First-principles data

Within RPBE, a (0001)-oriented α-quartz silica surface in P3121 (d_slab = 9.2 Å) is found to have a CBM depth below vacuum of 4.51 eV. When SiO2 (amorphous) is measured, the electron affinity is 0.9 eV (298 K). Within DFT (PBEsol), a (010)-oriented orthorhombic WNb2CN2 surface in Amm2 (d_slab = 5.9 Å) is found to have a mean distance to the closest neighbouring atom of 2.098 Å, a slab thickness between the outermost nuclei of 4.359 Å and a minimum nearest-neighbour distance of 2.008 Å. a (11-20)-oriented wurtzite cadmium telluride surface (d_slab = 9.2 Å) was studied in HSE06@PBE, where its theoretical E_g^dir equals 2.353 eV. As measured, CdTe (P63mc) has a band gap of 1.47 eV (film, UV-Vis absorption). a (11-20)-oriented trigonal GaInNSb surface in P3m1 (d_slab = 3.9 Å) was studied in RPBE+D3, where its CBM depth below vacuum equals 3.36 eV. A sheet of Hg2PI in R3m (2 layers) was studied in PBE+D3(BJ) (remark: doubtful), where its E_vac − E_F equals 3.70 eV. a (11-20)-oriented trigonal Bi2Mg2Ca surface in P-3m1 (d_slab = 4.7 Å) was studied in HSE06@PBE, where its IP equals 4.76 eV. Within DFT (PBEsol), trigonal Ag2Li in P-3m1 is found to have a formation enthalpy of -0.11 eV atom⁻¹. Within DFT (r2SCAN), a (100)-oriented rutile tin dioxide surface (d_slab = 14.5 Å) is found to have an IP of 8.43 eV. Experimentally, SnO2 (rutile, P42/mnm) has an ionisation energy of 8.5 eV. Bismuth at the hafnium position (Bi_Hf) in tetragonal Hf2ZrBa3O9 in P4/mmm (on 1 of 4 sublattice sites) was studied in DFT (r2SCAN) (remark: doubtful: the moment doesn't fit the electron count, so bands are partly filled on this k-mesh), where its net spin magnetic moment per cell equals 0.750 Bohr magnetons and its largest local spin magnetic moment μ_spin equals 0.106 Bohr magnetons. Indium at the silicon position (In_Si) in wurtzite SiGe in P63mc (x_In = 25%) was studied in DFT (PBE), where its theoretical HOMO-LUMO gap equals 0.000 eV. Y2GeI2 in C2/m was studied in PBE+D3(BJ), where its bulk modulus B_0 equals 27 GPa. Within DFT (PBEsol), a (110)-oriented tetragonal CdPtY surface in I4mm (d_slab = 10.3 Å) is found to have an E_surf of 0.99 J m⁻².